compound & symmetry & observed & functional & remark & volume [Å³ per atom] \\
\hline
SiSe$_{2}$ (silicon diselenide) & No. 72 & volume 28.28 Å³/atom (diffraction) & rVV10 & doubtful: it relaxed to a cell whose proportions differ from the given one's by over 8% & 28.1 \\